BaCuSnO₄ (space group I4mm), at 8 GPa / DFT (LDA) / atomic volume 13 Å³ per atom
K2CdSe2O6 (space group R-3m) / DFT-PBE / atomic volume 17 Å³ per atom; vs experiment: volume 16.14 Å³/atom (298 K, diffraction)
TaN (space group P6₃mc) / DFT-r2SCAN / atomic volume 13 Å³ per atom; vs experiment: TaN (P6/mmm): volume 11.28 Å³/atom (diffraction)
CuSn₂ZnO₄ (space group P4mm) / rVV10 / atomic volume 15 Å³ per atom
In₇Ga (space group Cmmm), +0.75% [100] uniaxial strain / DFT-PBE / atomic volume 26 Å³ per atom
In₅AlN₆ (space group Cm), at 5 GPa / SevenNet-l3i5 (machine-learned potential) / atomic volume 15 Å³ per atom
β-Sn (space group I41/amd) / vdW-DF / atomic volume 31 Å³ per atom; vs experiment: volume 27.06 Å³/atom (298 K, diffraction)
Zn₂GeSnO₆ (space group R3) / rigid-ion Morse (force field) / atomic volume 10 Å³ per atom
CsCl-type LaMg / DFT-r2SCAN / atomic volume 31 Å³ per atom; vs experiment: volume 31.17 Å³/atom (diffraction)
SnSi₂Ge₃ (space group I-4m2), (001) in-plane biaxial strain of -1.5% / GFN1-xTB (tight binding) / atomic volume 24 Å³ per atom
Ti₂Si₃C₅ (space group R3m), (0001) in-plane biaxial strain of -2.4% / PET-OMat-S (machine-learned potential) / atomic volume 11 Å³ per atom
As2O5 (space group Fdd2), +2.4% biaxial strain in the (100) plane / DFT (LDA) / atomic volume 14 Å³ per atom; vs experiment: unstrained As2O5 (P212121): volume 12.07 Å³/atom (diffraction)
Al₂PAs (space group R-3m), (0001) in-plane biaxial strain of +2% / DFT-PBE / atomic volume 18 Å³ per atom
MgSnZn₂O₄ (space group P-42m), -0.8% [001] uniaxial strain / MACE-MPA-0+D3(BJ) (machine-learned potential) / atomic volume 14 Å³ per atom
ZrPdS₄ (space group P2/m) / r2SCAN+rVV10 / atomic volume 21 Å³ per atom
Pb₂HfNbO₆ (space group P4/mmm), at 5 GPa / PET-OMat-S (machine-learned potential) / atomic volume 14 Å³ per atom